NbRuPtCu (P4mm, no. 99)
functional: PET-MAD-S 1.6 (machine-learned potential)
min. optical phonon freq. at Γ (imag. as negative): 109.4 cm^-1

CaBe2P2 (P-3m1, no. 164), lattice parameters set to CaBe2As2 values
functional: WC
CBM effective mass: 0.42 m_e

Li (Im-3m)
functional: DFT-PBEsol
N(E) within ~0.2 eV of EF: 0.480 states/eV per atom
average electron speed at the Fermi level: 8.381 10⁵ m/s
free-carrier plasma energy averaged over all directions: 6.711 eV
direction-averaged resistivity scaling figure of merit (ρ0λ): 9.441 10⁻¹⁶ Ω m²
lab value: plasma energy = 6.4 eV (by fitting optical data)

AlBNP (P3m1, no. 156), -0.5% [1-100] uniaxial strain
functional: PBEsol on HSE06 bands + SOC
one-third of the trace of the electron mobility tensor at 300 K: 353.4 cm² V⁻¹ s⁻¹
μe along the stress axis at 300 K: 290.6 cm² V⁻¹ s⁻¹
mean electron mobility transverse to the applied stress at 300 K: 384.8 cm² V⁻¹ s⁻¹
directionally averaged hole mobility at 300 K: 222.3 cm² V⁻¹ s⁻¹
hole mobility parallel to the applied stress at 300 K: 402.9 cm² V⁻¹ s⁻¹
300 K mobility of holes averaged over directions perpendicular to the stress: 132.0 cm² V⁻¹ s⁻¹

NiRu2Al (F-43m, no. 216)
functional: PET-OMat-S (machine-learned potential)
remark: without LO-TO splitting
top zone-centre optical mode: 290 cm^-1

Ag2BC2 (I4/mmm, no. 139)
functional: DFT (LDA)
N(E) within ~0.2 eV of EF: 0.338 states/eV per atom

fluorite-type BaF2, under 10 GPa
functional: DFT-HSE06
calculated band-gap energy: 9.4 eV
lab value: BaF2 (fluorite, Fm-3m) at ambient pressure: band gap = 10.59 eV (low temperature)

Li2O (Fm-3m)
functional: DFT-PBEsol
remark: without LO-TO splitting
top zone-centre optical mode: 539 cm^-1
lab value: highest zone-centre phonon = 520 cm⁻¹ (antifluorite, powder, Raman spectroscopy)

CdAg (Pm-3m), on the lattice of MgAg
functional: LAK
K0: 99 GPa

NaCl-type SrO, under 9 GPa
functional: HSE06@PBE
calculated band-gap energy: 5.0 eV
lab value: SrO (Fm-3m) at ambient pressure: band gap = 5.7 eV

zinc-blende BP, ε = +1% along [111], all other strain components zero
functional: TPSS
elastic strain energy: 1.435 meV per atom
axial stress under uniaxial loading (tensile positive): 4.008 GPa

Al2Cu (P-3m1, no. 164)
functional: DFT-PBEsol
elastic tensor component C13: 87.47 GPa
elastic tensor component C33: 198.3 GPa
elastic tensor component C44: 82.44 GPa
νH: 0.272
longitudinal wave speed cL in a polycrystal: 6.293 km/s
transverse sound velocity vt of the polycrystalline aggregate: 3.519 km/s
lab value: Al2Cu (I4/mcm): Poisson's ratio = 0.34 (4.2 K, ultrasonic pulse-echo)

BaScGeH (P-6m2)
functional: B3LYP
remark: doubtful: the step to a band edge, which was taken from another method's bands, may not hold here
calculated direct band gap: 1.030 eV

CdPbSnSe3 (P3m1)
functional: PET-OMAD-S (machine-learned potential)
min. optical phonon freq. at Γ (imag. as negative): 51.56 cm^-1

Ta3Ru2W (P4/mmm, no. 123)
functional: DFT (LDA)
N(E) within ~0.2 eV of EF: 0.657 states/eV per atom

HgZn2S3 (P3m1, no. 156)
functional: PET-OMAD-S (machine-learned potential)
elastic tensor component C44: 23.58 GPa
νH: 0.331
longitudinal wave speed cL in a polycrystal: 4.282 km/s
transverse sound velocity vt of the polycrystalline aggregate: 2.150 km/s
ΘD (elastic): 259.9 K